Calculated properties

Within PET-OMat-S (machine-learned potential), quaternary Heusler CoCrFeGe in F-43m, No. 216 is found to have a bulk modulus of 207 GPa.
vanadium ditelluride in R3m, No. 160 was studied in r2SCAN+rVV10+SOC, where its magnetic moment equals 0.34 μB/atom.
Within HSE06, intermetallic TiAuGa in F-43m, No. 216 (-3.6% biaxial strain in the (001) plane, other dimensions held) is found to have a theoretical smallest direct gap of 1.339 eV.
chromium copper selenide (CrCu3Se4) in P-43m, No. 215 was studied in r²SCAN, where its volume equals 21.9 Å³/atom.
Within PBEsol, intermetallic PdSn2 in Fm-3m, No. 225 (+3% uniaxial strain along [001], other dimensions held) (remark: without LO-TO splitting) is found to have a highest zone-center phonon of 134 cm-1.
Experimentally, CaZnF4 (I41/a) has a volume of 13.00 Å³/atom (diffraction). calcium zinc fluoride (CaZnF4) in I4_1/a, No. 88 was studied in SevenNet-0 (machine-learned potential), where its volume equals 13.4 Å³/atom.
Mg2CdZnSe4 in P-4m2 was studied in PBEsol, where its volume equals 25.6 Å³/atom.
ordered Mg0.4Hg0.4Zn0.2S in I-4m2, No. 119 was studied in MACE-MPA-0 (machine-learned potential), where its formation energy equals -0.77 eV/atom.
Within HSE06+D3, Cl2GaI in P-1, No. 2 (at 2 GPa) is found to have a lowest optical phonon at the zone centre (negative if imaginary) of 41.52 cm⁻¹.
In2Al3GaAs4P2 in Cm was studied in DD-RSH-CAM, where its theoretical band gap equals 1.48 eV.
Within v2-sregTM, calcium tin fluoride (CaSnF6) in P312, No. 149 (at 4 GPa) is found to have a theoretical band gap of 6.03 eV.
Within PBEsol, Li8Po3Te in Pm-3m is found to have a bulk modulus of 25 GPa.
Within PBEsol, intermetallic BaAgIn2 in R3m, No. 160 is found to have an elastic constant C13 of 26.56 GPa, an elastic constant C33 of 46.30 GPa, an elastic constant C44 of 17.80 GPa, a Drude plasma energy (mean over directions) of 4.313 eV, a Drude plasma energy (in the basal plane) of 4.774 eV and a Drude plasma energy (along c) of 3.197 eV.
TiSnPtS6 in R3 (at 6 GPa) was studied in r2SCAN0, where its theoretical smallest direct gap equals 2.022 eV.
ordered Hg0.25Zn0.75S0.25Se0.75 in Cm, No. 8 was studied in TASK, where its hole mass (harmonic mean over directions) equals 0.358 m_e.
ordered Ba0.5Ca0.5F in R-3m, No. 166 (+1.6% uniaxial strain along [11-20]) was studied in SevenNet-l3i5+D3(BJ) (machine-learned potential), where its volume equals 25.2 Å³/atom.
Within r²SCAN, intermetallic Mg5Ag in R32, No. 155 is found to have a density of states within about 0.2 eV of the Fermi level of 0.276 states/eV per atom, a Drude plasma energy (mean over directions) of 6.197 eV, a Drude plasma energy (in the basal plane) of 5.999 eV, a Drude plasma energy (along c) of 6.573 eV, a resistivity times mean free path, ρλ (mean over directions) of 14.39 10⁻¹⁶ Ω m² and a resistivity times mean free path, ρλ (in the basal plane) of 15.10 10⁻¹⁶ Ω m².
When unstrained InP (zinc blende, F-43m) is measured, the highest zone-centre phonon is 305 cm⁻¹ (single crystal, 300 K, Raman scattering). rock-salt InP in Fm-3m (-0.75% uniaxial strain along [111]) was studied in r²SCAN (remark: without LO-TO splitting), where its highest zone-center phonon equals 161 cm-1.
Hf2SSe5Zr in P3m1, No. 156 (-1.5% uniaxial strain along [11-20]) was studied in optB88-vdW, where its theoretical smallest direct gap equals 0.815 eV.
Within optPBE-vdW, nitrogen dioxide in P-1, No. 2 (at 8 GPa) is found to have a lowest optical phonon at the zone centre (negative if imaginary) of 131.9 cm⁻¹.
barium gallium silicide (Ba2GaSi) in Amm2, No. 38 was studied in r²SCAN, where its density equals 4.581 g/cm³, its lattice constant b equals 4.975 Å and its lattice constant c equals 12.69 Å.
Within HSE06, Pt2CdZn in Pmmm is found to have a formation energy of -0.57 eV/atom.
In experiments on CdS (F-43m), the band gap is 2.4 eV (sphalerite). Within PBE0, zinc-blende CdS in F-43m is found to have a theoretical smallest direct gap of 2.702 eV.
Within EV93, Al2In2AsSb3 in C2 is found to have a theoretical band gap of 0.86 eV.